Computed values

Ca₂O₄V [I4/mmm] | DFT (PBEsol) | energy of formation -2.9 eV per atom
YNaGe2S4 [P2/m] | DFT (PBEsol) (remark: doubtful) | hole mass (harmonic mean over directions) 0.566 m_e
Ni₃Pt₄ [R3], FM spin arrangement | DFT (PBEsol) | volume 13 Å³ per atom
C₁₈H₁₆O₄S₂ [P2₁/c], at a pressure of 2 GPa | rVV10 | volume 9 Å³ per atom [expt.: C18H16O4S2 (P21/c) at ambient pressure: volume = 10.39 Å³/atom (293 K, diffraction)]
MoS₄W [P6̄m2] | GFN1-xTB (tight binding) (remark: doubtful: it relaxed to a cell whose proportions differ from the given one's by over 8%) | shear modulus (Hill average) 31.01 GPa | Young's modulus (Hill average) 79.25 GPa | elastic constant C11 177.5 GPa | elastic constant C12 40.66 GPa | elastic constant C13 13.66 GPa
Cl₃In₂Na [Immm] | HSE06 hybrid DFT | volume 30 Å³ per atom
CoMnNi₆Pt₆ [Cm] | r2SCAN meta-GGA | density of states within about 0.4 eV of the Fermi level 0.824 states/eV per atom | spin polarisation near the Fermi level -50.76 % | largest spin moment on one atom 3.815 μB
Mg3Cd3S4Se2 [P3m1], +3% biaxial strain in the (0001) plane | HSE06 hybrid DFT | strain normal to the (0001) plane -2.789 %
Pd₂PtV₃ [P4/mmm], +2.4% uniaxial strain parallel to [110] | r2SCAN meta-GGA | density of states within about 0.2 eV of the Fermi level 0.818 states/eV per atom | energy relative to the unstrained cell 4.190 meV/atom | uniaxial stress, positive in tension 4.027 GPa
C10H4F2O2S [Pnma] | optPBE-vdW | energy of formation -0.3 eV per atom
Ir₃Nb₄Pt [P2/m], at a pressure of 2.5 GPa | r2SCAN meta-GGA | density of states within about 0.2 eV of the Fermi level 0.755 states/eV per atom
Co₃Pt₂ [P3̄m1], using the Co₃Ni₂ cell parameters | DFT-LDA | net moment 0.0 μB per atom